compound & symmetry & system & method & result & measured \\
\hline
monoclinic C₄H₄O₂ & P2₁, #4 & P = 1.5 GPa & r2SCAN+D3(BJ) & volume 8.8 Å^3/atom & C4H4O2 (P21) at ambient pressure: volume = 10.73 Å³/atom (262 K, diffraction) \\
rhombohedral YInSe₃ & R3m, #160 & - & SG4 & reciprocal of the direction-averaged inverse hole effective mass 0.451 mₑ & - \\